{"compound": "CoFeZr", "space_group": "#74", "method": "DFT-r2SCAN", "maximum atomic magnetic moment μ_max [Bohr magnetons]": 2.56, "μ0M [T]": 0.75, "absolute value of the spin polarization at EF [%]": 14}
{"compound": "F₃FeOZn", "space_group": "#9", "method": "r2SCAN+U", "maximum atomic magnetic moment μ_max [Bohr magnetons]": 3.88, "μ0M [T]": 0.00, "energy of the lowest non-ferromagnetic order relative to the ferromagnetic state [meV per magnetic atom]": -161}
{"compound": "AgCsF₅", "space_group": "#123", "method": "DFT-r2SCAN", "maximum atomic magnetic moment μ_max [Bohr magnetons]": 0.12, "μ0M [T]": 0.00, "energy of the lowest non-ferromagnetic order relative to the ferromagnetic state [meV per magnetic atom]": -3}
{"compound": "spinel CoNi₂O₄", "space_group": "#227", "method": "DFT-r2SCAN", "maximum atomic magnetic moment μ_max [Bohr magnetons]": 2.69, "μ0M [T]": 0.17, "absolute value of the spin polarization at EF [%]": 100, "energy of the lowest non-ferromagnetic order relative to the ferromagnetic state [meV per magnetic atom]": -207}
{"compound": "Mn2MoCl7", "space_group": "C2", "method": "r2SCAN+rVV10", "remark": "the magnetic order is undecided", "maximum atomic magnetic moment μ_max [Bohr magnetons]": 4.41, "μ0M [T]": 0.36, "energy of the lowest non-ferromagnetic order relative to the ferromagnetic state [meV per magnetic atom]": -40}
{"compound": "KMo2Cl7", "space_group": "C2", "method": "DFT-r2SCAN", "maximum atomic magnetic moment μ_max [Bohr magnetons]": 1.70, "μ0M [T]": 0.00}
{"compound": "EuFeH₈Mg₂", "space_group": "#164", "method": "DFT-r2SCAN", "remark": "the magnetic order is undecided", "maximum atomic magnetic moment μ_max [Bohr magnetons]": 6.73, "μ0M [T]": 0.74, "energy of the lowest non-ferromagnetic order relative to the ferromagnetic state [meV per magnetic atom]": 3}
{"compound": "CsF₄V", "space_group": "#127", "method": "r2SCAN+U", "remark": "the magnetic order is undecided", "maximum atomic magnetic moment μ_max [Bohr magnetons]": 1.52, "μ0M [T]": 0.24, "energy of the lowest non-ferromagnetic order relative to the ferromagnetic state [meV per magnetic atom]": 0.0}
{"compound": "BaNiS₂", "space_group": "#129", "method": "DFT-r2SCAN", "maximum atomic magnetic moment μ_max [Bohr magnetons]": 1.09, "μ0M [T]": 0.00, "absolute value of the spin polarization at EF [%]": 0.0, "energy of the lowest non-ferromagnetic order relative to the ferromagnetic state [meV per magnetic atom]": -48.5}
{"compound": "Rb3Mn4CuP4", "space_group": "Amm2", "method": "DFT-r2SCAN", "maximum atomic magnetic moment μ_max [Bohr magnetons]": 3.94, "μ0M [T]": 0.00, "energy of the lowest non-ferromagnetic order relative to the ferromagnetic state [meV per magnetic atom]": -428}
{"compound": "Cl₈Ni₃", "space_group": "#164", "method": "DFT-r2SCAN", "maximum atomic magnetic moment μ_max [Bohr magnetons]": 1.72, "μ0M [T]": 0.00}
{"compound": "IMnSe", "space_group": "#59", "method": "r2SCAN+rVV10", "maximum atomic magnetic moment μ_max [Bohr magnetons]": 3.96, "μ0M [T]": 0.56, "absolute value of the spin polarization at EF [%]": 100, "energy of the lowest non-ferromagnetic order relative to the ferromagnetic state [meV per magnetic atom]": 11}
{"compound": "BCo₂", "space_group": "#70", "method": "DFT-r2SCAN", "maximum atomic magnetic moment μ_max [Bohr magnetons]": 1.47, "μ0M [T]": 1.24, "absolute value of the spin polarization at EF [%]": 59, "energy of the lowest non-ferromagnetic order relative to the ferromagnetic state [meV per magnetic atom]": 61, "experimental value": "BCo2 (Al2Cu type, I4/mcm): saturation moment per atom = 0.507 μB (bulk magnetic measurements); BCo2 (tetragonal CuAl2-type, I4/mcm): ordered moment = 0.8 μB (for Co)"}
{"compound": "Co2V3O10", "space_group": "C2", "method": "DFT-r2SCAN", "maximum atomic magnetic moment μ_max [Bohr magnetons]": 2.32, "μ0M [T]": 0.25}
{"compound": "AgF₇V", "space_group": "#2", "method": "r2SCAN+U", "maximum atomic magnetic moment μ_max [Bohr magnetons]": 0.49, "μ0M [T]": 0.00, "energy of the lowest non-ferromagnetic order relative to the ferromagnetic state [meV per magnetic atom]": -48}
{"compound": "F₅KMn", "space_group": "#71", "method": "r2SCAN+U", "maximum atomic magnetic moment μ_max [Bohr magnetons]": 2.43, "μ0M [T]": 0.00, "energy of the lowest non-ferromagnetic order relative to the ferromagnetic state [meV per magnetic atom]": -6}